Computed values

CoGeO3 (cobalt metagermanate) (No. 15), FM / PBEsol / magnetic moment per atom: 0.6 Bohr magnetons per atom
ScTaGeO (No. 187) / PBEsol / enthalpy of formation: -1.2 eV atom⁻¹
L12 NbRu3 (Pm-3m), -1.6% biaxial strain in the (001) plane / CHGNet 0.3.0 (machine-learned potential) / V/N: 15 Å^3/atom
NaCl-type silver chloride, under biaxial strain of +1.5% in the (110) plane / vdW-DF / E(ε) − E(0): 1.058 meV per atom / ⟨σ_∥⟩ (tension positive): 0.465 GPa
Ag2Pb (No. 225), at the lattice parameters of Mg2Pb / PW91 / average DOS within approximately ±0.2 eV of the Fermi level: 0.437 states/eV per atom / average electron speed at the Fermi level: 9.325 10⁵ m/s
ordered W0.5Mo0.5S1.75Se0.25 (No. 8) / rev-vdW-DF2 / directionally averaged hole effective mass (harmonic mean): 0.700 m0
GeGaSbTe4, sheet, +3.6% biaxial strain in its plane / PET-OMAD-S (machine-learned potential) / E(ε) − E(0): 14.45 meV per atom / average in-plane stress σ_2D (+ tensile, − compressive): 2.962 N/m
SnSi9C2 (Cm), -2% uniaxial strain along [010] / GFN1-xTB (tight binding) / average DOS within approximately ±0.4 eV of the Fermi level: 0.147 states/eV per atom / E(ε) − E(0): 2.942 meV per atom / uniaxial tensile stress (negative in compression): -2.330 GPa
Ga5AlN6 (No. 146) / PBE+D3 (remark: doubtful: it includes the strain energy of another functional's geometry) / enthalpy of formation: -0.7 eV atom⁻¹
BaGeF6 (barium hexafluorogermanate) (No. 166), under biaxial strain of +1.6% in the (0001) plane / MACE-MPA-0 (machine-learned potential) (remark: without LO-TO splitting) / highest-frequency Γ mode without LO–TO splitting: 575 cm⁻¹
TiMoS2Te2 (No. 187) / LDA / V/N: 21 Å^3/atom
La2VFe16 (No. 160) / PBE / largest atomic spin magnetic moment: 2.460 Bohr magnetons
TiCu (No. 123) / LDA (remark: doubtful: it includes the strain energy of another functional's geometry) / enthalpy of formation: 0.0 eV atom⁻¹; vs observed: TiCu (P4/nmm): formation enthalpy -22.25 kJ/mol (calorimetry)
Zr2Pd3AlCl2 (No. 119), at 1.5 GPa / PBE+D3(BJ) / change in cell volume: -2.648 %
SiWO5 (No. 107), at 3 GPa / r2SCAN / V/N: 14 Å^3/atom
K2TlScBr6 (No. 225), at 8 GPa / PBE / directionally averaged hole effective mass (harmonic mean): 0.373 m0
AgZn (No. 227), at the lattice parameters of AgCd / r2SCAN / average DOS within approximately ±0.2 eV of the Fermi level: 0.276 states/eV per atom / average electron speed at the Fermi level: 13.46 10⁵ m/s
LiInCo2O4 (No. 12) / PBEsol / magnetic moment per atom: 0.8 Bohr magnetons per atom
anatase (titanium dioxide) / SevenNet-0 (machine-learned potential) / V/N: 12 Å^3/atom; vs observed: volume 11.35 Å³/atom (298 K, diffraction)
CoNiSi2 (No. 26), at 6 GPa / PBE / V/N: 12 Å^3/atom
rhombohedral iron(III) fluoride (No. 167) / PBE+U / largest atomic spin magnetic moment: 4.468 Bohr magnetons; vs observed: ordered moment 4.45 μB (rhombohedral, for Fe, neutron diffraction)
Tl2Ga2SSe3 (P3m1) / PBE+D3(BJ) (remark: without LO-TO splitting) / highest-frequency Γ mode without LO–TO splitting: 267 cm⁻¹
zincite (zinc oxide), under biaxial strain of +1.5% in the (0001) plane / HSE06@PBE / calculated E_g^dir: 2.580 eV; vs observed: unstrained ZnO (P63mc): band gap 3.44 eV (0 K, direct)
ordered Ba0.5Sr0.5TiO3 (No. 123), -2.4% uniaxial deformation along [110] / PBEsol / mean transverse strain ε_trans: 0.597 %
Ba2SrTi3O9 (No. 123) / r2SCAN (remark: doubtful: it includes the strain energy of another functional's geometry) / enthalpy of formation: -3.4 eV atom⁻¹
InScAsI (No. 187) / rev-vdW-DF2 / average DOS within approximately ±0.2 eV of the Fermi level: 0.439 states/eV per atom
CuFe5Se6 (No. 164), -3% uniaxial deformation along [11-20] / PBEsol / average DOS within approximately ±0.4 eV of the Fermi level: 0.981 states/eV per atom / E(ε) − E(0): 6.904 meV per atom / uniaxial tensile stress (negative in compression): -3.937 GPa
IrCoAl2 (P4/mmm) / PBEsol / cell length a: 2.923 Å / c: 5.789 Å / calculated density: 10.25 g/cm³ / ⟨d_NN⟩: 2.498 Å / shortest bond length from Al to its first coordination sphere: 2.473 Å / distance from Al to its farthest first-shell neighbor: 3.074 Å
2H-silver gallium oxide, -3.6% biaxial strain in (0001), no Poisson relaxation / PBE+D3 / electron effective mass: 0.32 m0
Y2CH2 (No. 119) / r2SCAN / cell length a: 4.155 Å / c: 12.55 Å / calculated density: 2.940 g/cm³ / ⟨d_NN⟩: 2.207 Å
ordered TiSi0.5Ge0.5 (No. 12), -3.6% biaxial strain in (001), no Poisson relaxation / r²SCAN+rVV10 / average DOS within approximately ±0.2 eV of the Fermi level: 0.449 states/eV per atom / average electron speed at the Fermi level: 3.747 10⁵ m/s
ordered Hf0.5Zr0.5N (No. 123) / RPBE / average DOS within approximately ±0.2 eV of the Fermi level: 0.327 states/eV per atom / average electron speed at the Fermi level: 9.634 10⁵ m/s